Simulation summary

Compound; Space group; Case; Method; Remark; Result; observed
strontium magnesium oxide SrMgO4; No. 5; +1.5% biaxial strain parallel to (100), zero out-of-plane strain; HSE06 hybrid DFT; -; "calculated min. direct gap 5.218 eV; harmonic average of the effective mass of holes over crystal directions 1.894 m_0; median energy of optical excitations 12.23 eV; E_strained − E_unstrained 3.498 meV per atom; direction-averaged in-plane stress σ_ip (positive for tension) 3.424 GPa"; -
P2Te2S; R-3m; -; HLE17; doubtful; conduction-band effective mass 0.12 m_0; -
Hg2MgSSe2; No. 164; -; DFT (PBEsol); -; bulk modulus K 73 GPa; -
ErPSe4; No. 141; -; DFT (PBEsol); -; atomic volume 26.8 Å³/atom; -
B2O3-I; -; -1.5% [0001] uniaxial strain; HSE06@PBE; -; calculated band gap 8.56 eV; unstrained B2O3 (α, hexagonal, P3121): band gap 9.0 eV
C4H8N2O4; No. 12; +3.6% [100]/[010] shear strain; DFT-LDA; doubtful; conduction-band effective mass 1.77 m_0; -
wurtzite-stannite Cu2ZnGeS4; Pmn21; -; CAM-B3LYP; -; calculated min. direct gap 4.739 eV; smallest direct gap 2.38 eV (300 K, electrolyte electroreflectance)
Nb6GaPb intermetallic; No. 200; -; SevenNet-0 (machine-learned potential); -; lowest optical-branch frequency at the BZ center (negative for an imaginary mode) 92.27 cm⁻¹; -
Sn3Sb2Se6; P-31m; +1.5% shear strain between [11-20] and [0001]; r2SCAN meta-GGA; -; "average nearest-neighbor distance ⟨d_NN⟩ 2.919 Å; minimum first-shell coordination distance d_min of Sb 2.887 Å; maximum first-shell bond length around antimony 2.908 Å"; -
barium cadmium nitride Ba2CdN2; No. 139; +1% [110] uniaxial strain; r2SCAN meta-GGA; doubtful; "minimum first-shell coordination distance d_min of Ba 2.599 Å; maximum first-shell bond length around barium 2.599 Å"; -
platinum cobalt oxide PtCoO2; No. 166; -2% [1-100] uniaxial strain; DFT (PBEsol); -; atomic volume 10.0 Å³/atom; -
silver gallium sulfide AgGaS2; No. 160; fixed AgAlS2 cell; DFT (PBEsol); -; "harmonic average of the effective mass of holes over crystal directions 0.572 m_0; median energy of optical excitations 4.557 eV"; -
Mn2TiS4; Cm; -; DFT (PBEsol); -; atomic volume 14.1 Å³/atom; -
FeCo8; I4/mmm; +1% uniaxial strain along [110]; HSE06 hybrid DFT; -; calculated band gap 0.00 eV; -
NaNCO; Pm; -; rev-vdW-DF2; -; median energy of optical excitations 6.813 eV; -
W4Ru3Ir intermetallic; No. 42; -; vdW-DF-cx; doubtful: it includes the strain energy of another functional's geometry; ΔH_f -0.03 eV atom⁻¹; -
C7H3F2As; No. 11; under an applied pressure of 2 GPa; HSE12s; doubtful; harmonic average of the effective mass of holes over crystal directions 2.102 m_0; -
Ga4Se3S; No. 186; under an applied pressure of 6 GPa; AK13; -; conduction-band effective mass 0.45 m_0; -
Au2HgSiSSe3; Cm; -; r2SCAN meta-GGA; -; "harmonic average of the effective mass of holes over crystal directions 0.456 m_0; median energy of optical excitations 4.420 eV"; -
Ta2ZrTiSi4; Pm; -; DFT (PBEsol); -; atomic volume 15.4 Å³/atom; -
CrN; I4/mmm; -; WC; -; calculated band gap 0.00 eV; -
AgCuAlInS4; No. 82; -; HSE06 hybrid DFT; -; calculated band gap 1.74 eV; -
palladium germanide Pd5Ge; No. 67; -; WC; doubtful: it includes the strain energy of another functional's geometry; ΔH_f -0.27 eV atom⁻¹; -
Au4Ag4Pb intermetallic; No. 139; -; DFT-LDA; -; density of states N(E) averaged over approximately E_F ± 0.2 eV 0.286 states/eV per atom; -